Benchmark for C3H4N8O4 (P-1)

### Volume
| source | value | notes |
|---|---|---|
| r2SCAN+rVV10 | 10.26 Å³/atom | calculated |
| measured | 10.85 Å³/atom | 293 K, diffraction |